Calculated properties

formula & space group & case & experiment & method & bulk modulus B [GPa] \\
\hline
L12 TaCo3 & Pm-3m, No. 221 & - & - & DFT (r2SCAN) & 251 \\
tetragonal Li2TlGaO4 & I-42m, No. 121 & - & - & DFT (r2SCAN) & 81 \\
orthorhombic MgTi2B2O & Cmmm, No. 65 & - & - & DFT (PBE) & 172 \\
cubic Ru2VSb & Fm-3m, No. 225 & - & - & DFT (r2SCAN) & 218 \\
Ti6BAs2 & P-62m & - & - & DFT (r2SCAN) & 156 \\
monoclinic Sr2TaO3(BO3) & P21, No. 4 & - & - & DFT (r2SCAN) & 107 \\
SrZnBi2 & I4/mmm & - & - & r2SCAN+rVV10 & 40 \\
tetragonal Ni3Be2Zn3 & P4/mmm, No. 123 & - & - & DFT (r2SCAN) & 144 \\
hexagonal ScAuSb & P63/mmc, No. 194 & - & - & DFT (r2SCAN) & 87 \\
tetragonal Ba2Al4GeSi3 & P4mm, No. 99 & - & - & DFT (r2SCAN) & 51 \\
ZrSiO4 & I41/amd & - & bulk modulus 227 GPa (zircon) & DFT (r2SCAN) & 226 \\
hexagonal niobium monoxide (NbO) & P63/mmc, No. 194 & - & - & DFT (PBE) & 255 \\
rhombohedral HfNbGaC & R-3m, No. 166 & - & - & DFT (r2SCAN) & 166 \\
orthorhombic CsAgSiAs2 & Cccm, No. 66 & - & - & DFT (r2SCAN) & 23 \\
cubic Li2MgPb & F-43m, No. 216 & - & - & DFT (r2SCAN) & 34 \\
rhombohedral Fe3CoSi4 & R3, No. 146 & no spin & - & DFT (r2SCAN) & 242 \\
monoclinic CrTi2Te4 & C2/m, No. 12 & - & - & DFT (r2SCAN) & 52 \\
hexagonal cerium disilicide (CeSi2) & P6/mmm, No. 191 & - & - & DFT (r2SCAN) & 102 \\
ScZrBi & I4/mmm & - & - & DFT (PBE) & 74 \\
orthorhombic VCr2B2 & Cmmm, No. 65 & - & - & DFT (r2SCAN) & 304 \\
tetragonal LaWRu4Ge3 & P4/mmm, No. 123 & - & - & DFT (r2SCAN) & 172 \\
tetragonal TlLaF4 & I41/amd, No. 141 & - & - & r2SCAN+rVV10 & 69 \\
tetragonal CmB2C2 & P4/mbm, No. 127 & - & - & DFT (r2SCAN) & 176 \\
Cu4IBr2Cl & Pm & - & - & r2SCAN+rVV10 & 52 \\
AcZnGe & P-6m2 & - & - & r2SCAN+rVV10 & 72 \\
NaBaAlF6 & F-43m & - & - & DFT (r2SCAN) & 62 \\
MnP & P213 & - & MnP (MnP-type orthorhombic, Pnma): bulk modulus 116 GPa (high-pressure diffraction) & DFT (PBE) & 173 \\
Na2HgS2 & C2/m & - & - & DFT (r2SCAN) & 17 \\
cubic Ti3ZnC & Pm-3m, No. 221 & - & - & DFT (r2SCAN) & 160 \\
Ba2CaOsO6 & Fm-3m & - & - & DFT (r2SCAN) & 125 \\
Pd2Sn4Sb3 & R-3m & no spin & - & DFT (r2SCAN) & 67 \\
PbB2O3F2 & P3 & - & - & r2SCAN+rVV10 & 80 \\